Calculated properties

Compound  Symmetry  System  Functional  Remark  Result  experiment
ScGe2SbS5  P3m1  sheet, 2 layers  r²SCAN  doubtful  work function φ 6.52 eV  -
AgTe2Se  I4/mmm  -  LDA  doubtful: it includes the strain energy of another functional's geometry  enthalpy of mixing ΔH_mix from the Im-3m end members AgTe3 and AgSe3 -25.66 meV/atom  -
Ge3Si3N8  Pm  In substituting for Si (site 2 of 3), 1 in 6  PBEsol  -  unit cell dimension a 7.986 angstrom; b-axis length 3.041 angstrom; length of lattice vector c 7.920 angstrom; average bond length at the dopant site (4 nearest neighbors) 2.026 angstrom; ΔV_atom/V_atom 4.985 %  -
In2SeS  Pmn21  -  PBEsol  -  unit cell dimension a 4.039 angstrom; b-axis length 10.88 angstrom; length of lattice vector c 4.434 angstrom; crystallographic density Dx 5.807 g/cm3; average nearest-neighbour interatomic distance 2.581 angstrom; shortest interatomic contact 2.514 angstrom  -
rhombohedral aluminum carbide(11-20) surface  -  5.0 Å thick layer  rev-vdW-DF2  doubtful: it includes the strain energy of another functional's geometry  surface energy per unit area 2.18 J/m2  -
germanium-IV  -  -  PBE  -  unit cell dimension a 7.062 angstrom; crystallographic density Dx 5.479 g/cm3; average nearest-neighbour interatomic distance 2.477 angstrom; minimum interatomic distance excluding H atoms 2.477 angstrom  a = 6.932 Å, density 5846 kg/m³ (δ, cubic, metastable, decompressed from high pressure)
Ge7S2SeTe4  Cm  neutral V_Ge (site 6 of 7), 42-atom supercell, elemental reference states  PET-OMat-S (machine-learned potential)  -  formation energy 0.03 eV  -
AgGaNBr  R3m  (11-20) surface, 10.0 Å film  optB86b-vdW  doubtful: it includes the strain energy of another functional's geometry  surface energy per unit area 0.48 J/m2  -
ScAlN2  C2/m  neutral Al vacancy, under +1% of biaxial strain in the (11-20) plane ({110} on the underlying cubic axes), 36-atom cell, from the pure elements  PET-MAD-S 1.6 (machine-learned potential)  -  formation energy 8.55 eV  -
AgRhO2(10-10) surface  P63/mmc  5.3 Å thick layer  PW91  -  IP 4.75 eV  -
WMoSi4(100) surface  C2/m  11.8 Å thick layer  PBE  -  surface energy per unit area 2.40 J/m2  -
WC-type niobium nitride(11-20) surface  -  4.4 Å thick layer  PBEsol  -  electronic density of states near the Fermi level (within about 0.2 eV) 0.833 states/eV per atom  -
zinc aluminate spinel  Fd-3m  -  PBE+D3(BJ)  doubtful: it includes the strain energy of another functional's geometry  enthalpy of formation -2.63 eV per atom  formation enthalpy -2071.1 kJ/mol (cubic, 298 K)
InVC2  R3m  -  PBEsol  -  unit cell dimension a 3.404 angstrom; length of lattice vector c 16.30 angstrom  -
In3Al2P2As3  Cm  -  HSE06@PBE  -  calculated band gap 1.54 eV  -
MgAl5  C2/m  (010) surface, 8.8 Å film  r²SCAN  -  surface energy per unit area 0.97 J/m2  -
magnesium telluride(10-10) surface  P6422  10.3 Å thick layer  r²SCAN  -  surface energy per unit area 0.42 J/m2  -
PZT 50/50  Pmm2  neutral V_O (next to 2 Zr), 30-atom supercell, elemental reference states  MACE-MPA-0+D3(BJ) (machine-learned potential)  -  formation energy 5.26 eV  -
CdZnTe2  -  slab model of the (11-20) surface, film thickness ~9 Å, {110}-oriented with respect to the parent cubic axes, S in place of the outermost Te  HSE06@PBE  -  calculated smallest direct gap 2.152 eV  -
Pb6S5Se  C2/m  -  PET-OMat-S (machine-learned potential)  -  bulk modulus 49 GPa  -
monoclinic KO3Cl  P21/m  neutral V_K, 40-atom supercell  r²SCAN  -  total spin magnetic moment of the cell 1 Bohr magnetons; largest on-site spin moment 0.054 Bohr magnetons  -
AlB3N4  -  2D sheet  RPBE  -  IP 5.41 eV  -
Zn2HfO4  I41/amd  -  PBEsol  -  calculated largest energy gap near the Fermi level 2.562 eV; calculated highest occupied to lowest unoccupied eigenvalue gap 2.562 eV  -
WMo(100) surface  Cmmm  9.4 Å thick layer  PET-OMAD-S (machine-learned potential)  -  surface energy per unit area 3.92 J/m2  -
WMoB  P3m1  neutral W-on-Mo antisite, 27-atom cell  r²SCAN  -  electronic density of states near the Fermi level (within about 0.4 eV) 0.372 states/eV per atom  -
Pt4SSe7  Pm  sheet, 2 layers  rev-vdW-DF2  doubtful  electron affinity χ 5.00 eV  -
GeBi2I2  R-3m  -  LDA  -  volume per atom 32.5 Å3/atom  -
Ge5Si  Imm2  (100) surface, 8.1 Å film, hydrogen-capped  PW91  -  IP 4.60 eV  -
Ge3C(11-20) surface  P3m1  3.6 Å thick layer  PET-MAD-S 1.6 (machine-learned potential)  -  surface energy per unit area 0.48 J/m2  -
YZnAsO(100) surface  P4/nmm  5.9 Å thick layer  PBE  -  electron affinity χ 3.15 eV  -
K2O6BrCl  R3m  neutral V_K (site 1 of 2), 70-atom supercell  r2SCAN+rVV10  doubtful: the moment doesn't fit the electron count, so bands are partly filled on this k-mesh  total spin magnetic moment of the cell 0.748 Bohr magnetons; largest on-site spin moment 0.018 Bohr magnetons  -
BiSbSeTe2  R3m  neutral Te_i, 35-atom supercell, elemental reference states  vdW-DF-cx  doubtful: it includes the strain energy of another functional's geometry  formation energy 2.91 eV  -